Computed values

Calculations on PaAu2Pb (space group Fm-3m, No. 225) with PBE yield a density ρ of 15.01 g/cm³, a decomposition energy (negative if stable) of 100 meV per atom, an E_coh of 4.29 eV atom⁻¹ and a N(E_F) of 1.42 per eV per atom.
With r2SCAN, we obtain for ordered Ga0.5Al0.5F3 (space group R-3, No. 148) a density ρ of 3.94 g/cm³, a decomposition energy (negative if stable) of 4 meV per atom and an E_coh of 4.85 eV atom⁻¹.
With r2SCAN, we obtain for Ti2VSi5Sb (space group Pmmn, No. 59) a ΔE_f of -0.5 eV atom⁻¹.
Calculations on Si: the Si(001) surface with 2 F and 1 Si added, structure ead806 with PBEsol yield an energy relative to the starting structure of -2.60 eV.
Calculations on Pt3Cu2Ga (space group P63/mcm, No. 193) with PBEsol yield a ΔE_f of -0.3 eV atom⁻¹.
When CaSe (Fm-3m) is measured, the band gap is 3.85 eV (NaCl type, single crystal, 2 K, indirect, X conduction band to Γ valence band). Calculations on rock-salt CaSe (space group Fm-3m, No. 225) with HSE06 yield a computed band gap E_g of 3.0 eV.
With r2SCAN, we obtain for La2Ni2In (space group P4/mbm) a volume of 23 Å3/atom.
Calculations on Rb2Si5O11 (001) (space group C2, No. 5) with r2SCAN+rVV10 yield an ionization potential (IP) of 5.6 eV.
With r2SCAN+rVV10, we obtain for RbSb4O6I (space group P6/mmm, No. 191) a density ρ of 4.90 g/cm³, a decomposition energy (negative if stable) of 42 meV per atom and an E_coh of 4.00 eV atom⁻¹.
When La3InN (Pm-3m) is measured, the volume is 26.96 Å³/atom (diffraction). Calculations on antiperovskite La3InN with PBE yield a volume of 27 Å3/atom.
With rev-vdW-DF2, we obtain for AgAlP2S6 (space group C2, No. 5) a net magnetization of 0.0 Bohr magnetons per atom.
Calculations on ScVO4 (space group Cmcm, No. 63) with r2SCAN+rVV10 yield a net magnetization of 0.0 Bohr magnetons per atom.
With r2SCAN, we obtain for KIr2B2 (space group I4/mmm, No. 139) a computed band gap E_g of 0.0 eV.
Calculations on Cs2YbI2Br2 (space group I4/mmm, No. 139) with PBEsol with Hubbard-I f levels yield a computed electronic gap E_g in the Hubbard-I treatment, where it is closed or a 4f state defines it of 2.5 eV.
Calculations on Lu3Cu4Sn4 (space group C2/m, No. 12) with r2SCAN yield a density ρ of 9.57 g/cm³, a decomposition energy (negative if stable) of 28 meV per atom, an E_coh of 4.23 eV atom⁻¹ and a N(E_F) of 0.22 per eV per atom.
Calculations on Li2CdCl4 (0001) (space group R-3m, No. 166) with band alignment in G0W0 (on r2SCAN's bands) yield a quasiparticle ionisation energy (IE) from G_0W_0 of 9.74 eV and a G0W0 electron affinity of the most stable surface of 4.00 eV.